Computed values

We ran r²SCAN on the (211) surface plane of W₄TiHf in F4̄3m and found that its surface energy σ is 3.3 J m-2. We ran r²SCAN on Na₂SiB₃ in R3̄m and found that its cell volume per atom is 15 Å³/atom. When Ni2In3 in P-3m1 is calculated with r²SCAN, the formation energy from the elements is -0.2 eV per atom. Experimentally, it has a formation enthalpy of -103.6 kJ/mol, or -0.2147 eV/atom (298.15 K, experimental value quoted from Schmid). We ran r²SCAN on Li2Al2W3TeO16 in P1 and found that its shear modulus is 77 GPa and its Young's modulus is 195 GPa. We ran r²SCAN on Rb₂KGaO₅ in P1̄ and found that its mass per unit volume is 3.79 g/cm³, its energy relative to the most stable decomposition products is 126 meV/atom and its energy of cohesion is 3.50 eV per atom. When Ru₂Ca₉O₉ in I4/mmm is calculated with r²SCAN (remark: the magnetic order is undecided), the magnetic moment per atom is 0.1 μB/atom. When Ni₂GeTe in P3m1 is calculated with r²SCAN, the cell volume per atom is 17 Å³/atom. When CdAg₂GeSe₄ in P4̄2m is calculated with r2SCAN+rVV10, the shear modulus is 12 GPa and the Young's modulus is 35 GPa.